Calculated properties

| crystal | symmetry | case | experiment | method | remark | result |
|---|---|---|---|---|---|---|
| face-centered cubic gold | - | at 4.5 GPa | - | MS2 | - | density of states N(E) averaged over approximately E$_{F}$ ± 0.2 eV 0.276 states/eV per atom; mean Fermi velocity ⟨v$_{F}$⟩ 13.62 10⁵ m/s |
| theta-Al2Cu | I4/mcm | at 1.5 GPa | Al2Cu (I4/mcm) at ambient pressure: volume = 14.96 Å³/atom (diffraction) | PET-OMAD-S (machine-learned potential) | - | atomic volume 14.3 Å³ per atom |
| diplatinum silicide | I4/mmm, no. 139 | at 2.5 GPa | - | LDA | - | density of states N(E) averaged over approximately E$_{F}$ ± 0.2 eV 0.246 states/eV per atom; mean Fermi velocity ⟨v$_{F}$⟩ 10.58 10⁵ m/s |
| silver | Im-3m, no. 229 | - | - | LDA | doubtful: it includes the strain energy of another functional's geometry | ΔE vs. FCC 45.02 meV atom⁻¹ |
| NbGa$_{3}$ | I4/mmm, no. 139 | - | a = 3.78, c = 8.71 Å (D022) | PBEsol | - | lattice constant a 3.773 Å; lattice constant c 8.677 Å; density 8.120 g cm⁻³; average nearest-neighbor distance 2.668 Å; shortest Nb–X distance (X in the first shell) 2.668 Å; maximum distance from Nb to its first-shell neighbors 2.875 Å |
| NaZnAs | P4/nmm, no. 129 | - | - | PET-OMAD-S (machine-learned potential) | - | Voigt–Reuss–Hill shear modulus 22.62 GPa; VRH-averaged elastic modulus E 57.06 GPa; c$_{11}$ 89.66 GPa; c$_{12}$ 17.94 GPa; c$_{13}$ 20.43 GPa; c$_{33}$ 64.76 GPa |
| barium nitride hydride | R-3m, no. 166 | -0.5% biaxial strain in the (0001) plane | - | r2SCAN+rVV10 | - | calculated E$_{g}$ 1.22 eV |
| Ni3Si | Pm-3m | +1.6% uniaxial strain along [111], other dimensions held | unstrained Ni3Si (Pm-3m): resistivity = 93 μΩ cm (293 K) | PBEsol | doubtful | 300 K lattice-scattering resistivity in the basal plane 38.89 μΩ·cm; phonon contribution to the c-axis resistivity at 300 K 40.26 μΩ·cm; λ$_{e}$-ph 0.114; electronic mean free path ℓ at 300 K 10.44 nm |
| TiNbC$_{2}$ | P4/mmm, no. 123 | 1 + 1 superlattice | - | r2SCAN | - | 300 K lattice-scattering resistivity in the basal plane 19.21 μΩ·cm; phonon contribution to the c-axis resistivity at 300 K 17.20 μΩ·cm; λ$_{e}$-ph 0.585; electronic mean free path ℓ at 300 K 5.564 nm |
| zinc-blende BP | F-43m | - | density = 2.97 g/cm³ (cubic, theoretical density), a = 4.538 Å | PBEsol | - | density 3.005 g cm⁻³; average nearest-neighbor distance 1.957 Å; lattice constant a 4.520 Å; average distance from the B site to its 4 nearest neighbors 1.957 Å |
| hexagonal close-packed zirconium | - | +2% biaxial strain in the (0001) plane | - | r2SCAN | - | density of states N(E) averaged over approximately E$_{F}$ ± 0.2 eV 0.826 states/eV per atom; mean Fermi velocity ⟨v$_{F}$⟩ 3.527 10⁵ m/s; direction-averaged ω$_{p}$ 4.068 eV; in-plane Drude plasma frequency 4.021 eV; Drude ħω_p (c-axis component) 4.159 eV; direction-averaged ρλ 14.68 10⁻¹⁶ Ω m² |
| Rb$_{6}$Te$_{2}$Se | Immm, no. 71 | - | - | PET-OMAD-S (machine-learned potential) | - | Voigt–Reuss–Hill shear modulus 6.51 GPa; VRH-averaged elastic modulus E 16.82 GPa; highest phonon frequency at q = 0 for the cell used in the calculation 98.03 1/cm; ΔE$_{mix}$ vs. Fm-3m Rb$_{2}$Se and Fm-3m Rb$_{2}$Te 4.421 meV atom⁻¹; ν$_{H}$ 0.291; v$_{L}$ (polycrystal) 2.583 km s⁻¹ |
| Cu2MoRu | P4/mmm | on the lattice of Ti2MoRu | - | PBEsol | - | density of states N(E) averaged over approximately E$_{F}$ ± 0.2 eV 1.014 states/eV per atom; mean Fermi velocity ⟨v$_{F}$⟩ 3.417 10⁵ m/s; direction-averaged ω$_{p}$ 5.409 eV; in-plane Drude plasma frequency 5.749 eV; Drude ħω_p (c-axis component) 4.657 eV; direction-averaged ρλ 7.189 10⁻¹⁶ Ω m² |
| argutite (germanium dioxide) | - | - | - | PBE | - | conduction-band effective mass 0.20 m_e |
| rock-salt magnesium sulfide | - | - | - | PBE | - | conduction-band effective mass 0.34 m_e |
| GaAl2N2As | I-4m2 | - | - | PET-OMAD-S (machine-learned potential) | - | compression modulus 129 GPa |